Simulation summary

crystal	space group	case	experiment	theory	remark	result
trigonal Ti3STe5	#156	constrained to the Hf3STe5 lattice	-	vdW-DF	-	N(E) within ~0.2 eV of EF 0.547 states/eV per atom
bcc wolfram	-	-	plasma energy = 6.41 eV (Drude fit by eye to infrared optical constants); W (Im-3m): product of resistivity and mean free path = 10.1 10⁻¹⁶ Ω m² (film, by Fuchs' model, Fuchs-Sondheimer fit of resistivity against thickness)	MS2	-	N(E) within ~0.2 eV of EF 0.447 states/eV per atom; Fermi-surface average of vF 8.162 10⁵ m/s; direction-averaged Drude plasma frequency 7.598 eV; bulk resistivity × MFP, directional mean 8.355 10⁻¹⁶ Ω m²
hexagonal Sc3Cu4Si2	#189	-	-	DFT-PBEsol	without LO-TO splitting	highest-frequency Γ mode without LO–TO splitting 371 cm^-1
MgHgTe2	Pmn21	-	-	DFT-r2SCAN	-	formation enthalpy -0.55 eV per atom
orthorhombic RaAlInTe4	#23	-1.2% uniaxial deformation along [100]	-	DFT-r2SCAN	-	volume per atom 38.7 Å^3/atom
monoclinic Sn2Ge2Se3Te	#6	under uniaxial strain of +4.5% in the [010] direction, other dimensions fixed	-	r²SCAN+rVV10	-	mean NN distance 2.659 Å; min. Ge–1NN distance 2.542 Å; maximum distance from Ge to its first-shell neighbors 2.780 Å
hexagonal Ca2AuCuP2	#187	ε_biax = -0.5% in the (10-10) plane	-	v2-sregTM	-	N(E) within ~0.2 eV of EF 0.203 states/eV per atom
rhombohedral Cd4SSe2Te	#160	-	-	HISS	-	computed bandgap energy 1.17 eV